Crystal & Symmetry & System & Theory & Remark & Result & measured \\
\hline
Ag$_{2}$Cd$_{4}$PdRh & #99 & - & r2SCAN+rVV10 & - & net magnetization 0.0 μ_B/atom & - \\
BeF$_{5}$Tl$_{3}$ & #225 & - & r2SCAN+rVV10 & - & mean atomic volume 18 Å^3/atom & - \\
K2Mg(CO3)2 & Cm & - & r2SCAN meta-GGA & - & mean atomic volume 13 Å^3/atom & - \\
nickel orthotellurate & #163 & - & r2SCAN+U & the magnetic order is undecided & net magnetization 0.0 μ_B/atom & - \\
Cr$_{2}$NiSe$_{4}$ & #12 & - & r2SCAN meta-GGA & - & mean atomic volume 19 Å^3/atom & - \\
Li4Fe2Zr2O9 & Cmmm & compare: mixture & LDA against the same mixture relaxed again & - & formation energy with respect to competing phases (LDA) 56 meV per atom & - \\
Cs2MnBr5 & P4/mmm & - & HSE06 hybrid DFT & - & E$_{g}$ (HSE06) 1.54 eV & - \\
NaO$_{5}$PTi & #9 & - & HSE06 hybrid DFT & - & calculated minimum direct band gap 4.91 eV & - \\
BaFFeO$_{2}$ & #74 & - & r2SCAN meta-GGA & - & net magnetization 0.0 μ_B/atom & - \\
AuCsSe & #63 & - & r2SCAN+rVV10 & - & calculated band gap 2.0 eV & - \\
Be$_{2}$F$_{2}$O & #187 & - & r2SCAN meta-GGA & - & mass per unit volume 2.75 g/cm³; decomposition energy (negative if stable) 76 meV per atom; cohesive energy (E$_{coh}$) 5.63 eV per atom & - \\
BrI$_{3}$Nb & #12 & - & r2SCAN+rVV10 & - & mass per unit volume 5.27 g/cm³; decomposition energy (negative if stable) 6 meV per atom; cohesive energy (E$_{coh}$) 3.22 eV per atom & - \\
CCr$_{2}$Ru$_{2}$ & #164 & - & r2SCAN meta-GGA & - & mass per unit volume 9.36 g/cm³; decomposition energy (negative if stable) 70 meV per atom; cohesive energy (E$_{coh}$) 5.37 eV per atom; DOS at the Fermi level 0.80 per eV per atom & - \\
Sr2FeAlO6 & Fm-3m & - & r2SCAN+U & - & mean atomic volume 11 Å^3/atom & - \\
half-Heusler LiAlSn & F-43m & - & r2SCAN meta-GGA & - & net magnetization 0.0 μ_B/atom & - \\
F$_{6}$Na$_{2}$Pu & #150 & - & r2SCAN meta-GGA & - & mass per unit volume 6.02 g/cm³; decomposition energy (negative if stable) 21 meV per atom; cohesive energy (E$_{coh}$) 4.72 eV per atom & - \\
NaBa2OsO6 & Fm-3m & - & r2SCAN meta-GGA & - & largest atomic magnetic moment 0.44 μ_B; μ$_{0M}$ 0.08 T; absolute spin polarisation at the Fermi level 97 %; magnetic energy difference ΔE = E$_{other}$ − E$_{FM}$ (lowest-energy other order) 12 meV per magnetic atom & net moment = 0.02 μB/atom (in a saturating field, roughly, the net moment of a canted antiferromagnet, at a low temperature, by magnetisation measurements, on a single crystal) \\
lithium stannate & #15 & - & r2SCAN meta-GGA & - & mass per unit volume 5.15 g/cm³; cohesive energy (E$_{coh}$) 4.55 eV per atom & Li2SnO3 (β, C2/c): density = 4.98 g/cm³ (single crystal, X-ray density, X-ray diffraction) \\
PaRu2Ga & P63/mmc & - & r2SCAN meta-GGA & - & E$_{f}$ -0.5 eV per atom & - \\
MnCrTe2 & P-3m1 & - & r2SCAN+rVV10 & - & mean atomic volume 24 Å^3/atom & - \\
Ga$_{4}$Sc$_{3}$Ti$_{2}$ & #193 & - & DFT (PBE) & - & mean atomic volume 18 Å^3/atom & - \\
YHfSbO6 & P312 & - & r2SCAN meta-GGA & - & modulus of rigidity (G) 75 GPa; modulus of elasticity 193 GPa & - \\
Y3Al & Pm-3m & - & r2SCAN meta-GGA & - & largest atomic magnetic moment 0.33 μ_B; μ$_{0M}$ 0.15 T; absolute spin polarisation at the Fermi level 35 %; magnetic energy difference ΔE = E$_{other}$ − E$_{FM}$ (lowest-energy other order) 12.6 meV per magnetic atom & - \\
KHgAs & P63/mmc & - & HSEsol & - & net magnetization 0.0 μ_B/atom & - \\